DFT results

K₂SeI₄ [I4/mmm, No. 139] was studied in HSE06, where its average volume per atom equals 44.9 A^3/atom.

When unstrained PtSe2 (1T, P-3m1) is measured, a = 3.728, c = 5.081 Å. When unstrained PtSe2 (P-3m1) is measured, the density is 9.53 g/cm³. Within r²SCAN+D3(BJ), sudovikovite (platinum diselenide) (+1.5% uniaxial strain along [11-20]) is found to have a length of lattice vector a of 3.734 Å, a cell parameter along the c axis of 5.154 Å, a density of 9.334 g/cm^3, an average nearest-neighbor distance of 2.511 Å, a d_min(Pt–first shell) of 2.511 Å and a distance from Pt to its farthest first-shell neighbor of 2.522 Å.

Within rMS-RPBEl, VNi₂Sn [Fm-3m, No. 225] (on the lattice of NbNi2Sn) is found to have a total magnetic moment per atom of 0.54 Bohr magnetons per atom.

AgTl₄AlSe₈ [P-42m, No. 111] was studied in optB88-vdW, where its min. optical phonon freq. at Γ (imag. as negative) equals 18.23 cm^-1.

When Cu2In (η, P63/mmc) is measured, the formation enthalpy is -24 kJ/mol, or -0.0829 eV/atom. Within PET-OMat-S (machine-learned potential), Cu2In [P4/nmm] is found to have a formation energy per atom of 0.05 eV/atom.

barium orthostannate [Pbam, No. 55] was studied in HSE12, where its computed electronic band gap equals 4.08 eV.

NaZnAs [P4/nmm, No. 129] was studied in RS-DDH, where its computed direct band gap equals 0.981 eV.

Within BLYP, Al₃BP₃Sb [P3m1, No. 156] is found to have a DOS within ~0.2 eV of E_F of 0.094 states/eV per atom.

Si₂GeAl [Cm, No. 8] was studied in r²SCAN, where its average distance from the Al site to its 8 nearest neighbors equals 2.761 Å.

Cs₂Hg₂Br₂I₃Cl [Pm, No. 6] was studied in PBEsol (remark: doubtful: the cell and its end members may not have kept one structure), where its mixing enthalpy with respect to P21/m CsHgBrI₂ and P21/m CsHgBrCl₂ equals 3.408 meV per atom.

Pb₂AlNbO₆ [P4/mmm, No. 123] was studied in HSE06, where its computed electronic band gap equals 1.81 eV.

Within r²SCAN, BeCdHgZnS₄ [Pm, No. 6] is found to have a conduction-band effective mass of 0.19 m_e.

In experiments on Zn2SiO4 (R-3) at ambient pressure, the volume is 12.46 Å³/atom (diffraction). Within LDA, zinc silicate [I-42m, No. 121] (at 12 GPa) is found to have an average volume per atom of 10.8 A^3/atom.

half-Heusler TiPtGe (+0.8% biaxial strain in the (001) plane) was studied in r²SCAN, where its computed direct band gap equals 1.960 eV.

Within r²SCAN, lithium orthoniobate [I4/mmm, No. 139] (at 6 GPa) (remark: without LO-TO splitting) is found to have a maximum zone-center phonon frequency (no LO-TO splitting) of 712 cm^-1.

SnGe3 [R-3m] (+3% uniaxial strain along [11-20]) was studied in SevenNet-l3i5 (machine-learned potential), where its min. optical phonon freq. at Γ (imag. as negative) equals 34.09 cm^-1.

In the lab, H2 (P63/mmc) at ambient pressure shows a refractive index of 1.13 (at 514 nm, 4.4 K). hydrogen [Pa-3, No. 205] (at 4 GPa) was studied in G0W0+BSE, where its electron–hole binding energy of the lowest direct excitonic state equals 2.217 eV, its lowest bright exciton energy equals 12.40 eV and its index of refraction n at a wavelength of 589 nm accounting for electron-hole attraction equals 1.448.

Within BEEF-vdW, ordered Rb₀.₈K₀.₂H [R-3m, No. 166] (remark: without LO-TO splitting) is found to have a maximum zone-center phonon frequency (no LO-TO splitting) of 726 cm^-1.

Ga₂Al₂As₃Bi [Cmm2, No. 35] was studied in HLE17, where its m_h* (harmonic average over directions) equals 0.081 m_e.

Within PBEsol+DMFT, Y₂CoAl₃ [Cm, No. 8] is found to have a long-time d-shell moment in the paramagnet (maximum over sites) of 0.264 μB, a largest instantaneous d-electron local moment of 1.446 μB and a quasiparticle mass renormalisation of 1.181.

GeCSi₆ [Pm, No. 6] was studied in HISS, where its highest phonon frequency at q = 0 for the cell used in the calculation equals 728.6 cm^-1 and its mixing enthalpy with respect to P2/m GeSi₃ and P2/m CSi₃ equals 15.64 meV per atom.

Within GLLB-SC, ordered In₀.₂₅Al₀.₇₅P [Amm2, No. 38] (at 6 GPa) is found to have a computed direct band gap of 2.375 eV.

Within HSE06, ordered Mg₀.₇₅Zn₀.₂₅O [P3m1, No. 156] is found to have a computed direct band gap of 3.744 eV.

Within r²SCAN, MgTi2B6 [P6/mmm] is found to have a basal-plane resistivity due to electron-phonon scattering at room temperature of 9.666 micro-ohm cm, a c-axis ρ_e-ph at room temperature of 13.96 micro-ohm cm, an electron-phonon coupling strength λ of 0.262 and a conduction-electron mean free path at room temperature of 15.31 nm.

Within optB88-vdW, AuGaTeSe [I2₁2₁2₁, No. 24] is found to have a highest phonon frequency at q = 0 for the cell used in the calculation of 196.0 cm^-1.

Within PBEsol, molybdenum diarsenide [Cmc2₁, No. 36] (remark: without LO-TO splitting) is found to have a maximum zone-center phonon frequency (no LO-TO splitting) of 302 cm^-1.

CsCu3SSe [P3m1] was studied in PET-OMAD-S (machine-learned potential), where its bulk modulus B equals 18 GPa.

Within HSE06, CsRb2Au3As2 [R-3m] is found to have a computed direct band gap of 1.817 eV and a m_h* (harmonic average over directions) of 0.611 m_e.

Within r²SCAN, Sr₂MgS₃ [P-3m1, No. 164] is found to have a computed electronic band gap of 2.93 eV.

Within AM05, LiScAlBiO6 [R3] (-1.5% uniaxial strain along [1-100]) is found to have a computed direct band gap of 0.898 eV.

Within LDA, CaLa2Co2 [P2/m] is found to have a computed electronic band gap of 0.00 eV.

CaPbGa₂O₅ [Cm, No. 8] was studied in r²SCAN, where its average volume per atom equals 12.9 A^3/atom.